| compound | space group | case | measured | functional | remark | result |
|---|---|---|---|---|---|---|
| ordered InSe0.75S0.25 | P63mc | Bi replacing Se (site 3 of 3), 1 out of 18 | - | HSE06+D3(BJ) | - | computed widest gap in the density of states around E_F 0.996 eV; computed E_gap (HOMO-LUMO) 0.000 eV |
| Rb2HfF6 | P-3m1 | Cs substituting for Rb, 1 in 6 | - | PBEsol | - | computed widest gap in the density of states around E_F 7.304 eV; computed E_gap (HOMO-LUMO) 7.304 eV |
| SnTiS4 | P2221 | - | - | HSE06 | - | computed widest gap in the density of states around E_F 2.401 eV; computed E_gap (HOMO-LUMO) 2.401 eV |
| ordered PbS0.4Se0.6 | C2/m | - | - | r²SCAN | - | computed widest gap in the density of states around E_F 0.524 eV; computed E_gap (HOMO-LUMO) 0.524 eV |
| AuLaS2 | Pbcm | - | - | r²SCAN+rVV10 | - | computed widest gap in the density of states around E_F 1.572 eV; computed E_gap (HOMO-LUMO) 1.572 eV |
| tantalum(III) nitride | I41md | P replacing N, 1 out of 18 | undoped TaN (ε, hexagonal B35): band gap = 0 eV (a metal, no gap) | GW (G0W0 from r²SCAN) | doubtful: the k-points may have missed a band edge, or a crossing of bands | computed widest gap in the density of states around E_F 0.633 eV; computed E_gap (HOMO-LUMO) 0.633 eV |
| wolframite-type InVO4 | P2/c | Se substituting for V, 1 in 4 | - | HSE06 | doubtful: a missing or small moment may come from starting with too little spin, or none | computed widest gap in the density of states around E_F 2.954 eV; computed E_gap (HOMO-LUMO) 0.000 eV |
| Bi2S3O12 | C2/c | As substituting for O (site 1 of 6), 1 in 24 | - | HISS | doubtful | computed widest gap in the density of states around E_F 2.873 eV |
| sinoite (disilicon dinitride oxide) | - | Ru replacing Si, doped with 6.25% ruthenium | - | HSE06 | - | computed widest gap in the density of states around E_F 2.869 eV; computed E_gap (HOMO-LUMO) 2.869 eV |
| Na2MnSiO4 | Pc | neutral Na vacancy (site 2 of 2), 32-atom cell | - | DD-r²SCANH | - | computed widest gap in the density of states around E_F 3.530 eV; computed E_gap (HOMO-LUMO) 1.516 eV; net magnetic moment of the simulation cell (spin only) 19 μ_B; highest spin moment of any atom 4.278 μ_B |
| ReSTe | I-4m2 | Ce substituting for Re, 1 in 8 | - | HSE06 | - | computed widest gap in the density of states around E_F 0.238 eV; computed E_gap (HOMO-LUMO) 0.000 eV |
| trigonal silver fulminate (AgNCO) | R-3 | Si replacing C, 1 out of 6 | - | PBEsol | - | computed widest gap in the density of states around E_F 1.355 eV; computed E_gap (HOMO-LUMO) 1.355 eV |
| ordered MoS0.5SeTe0.5 | R3m | neutral vacancy on the Te sublattice, periodic cell with 24 atoms | - | rVV10 | - | computed widest gap in the density of states around E_F 0.364 eV; computed E_gap (HOMO-LUMO) 0.364 eV |
| ordered Cd0.5Hg0.5Te | P3121 | neutral Cu interstitial, periodic cell with 36 atoms | - | rev-vdW-DF2 | - | computed widest gap in the density of states around E_F 0.651 eV; computed E_gap (HOMO-LUMO) 0.000 eV |
| LiCuIn2Se4 | I-42m | - | LiCuIn2Se4 (alloy, I-42d): band gap = 1.5 eV | HSE06 | - | computed widest gap in the density of states around E_F 1.340 eV; computed E_gap (HOMO-LUMO) 1.340 eV |
| SnRbSe2S | P-1 | Te replacing S, doped with 10% tellurium | - | HSE06 | - | computed widest gap in the density of states around E_F 2.097 eV; computed E_gap (HOMO-LUMO) 2.097 eV |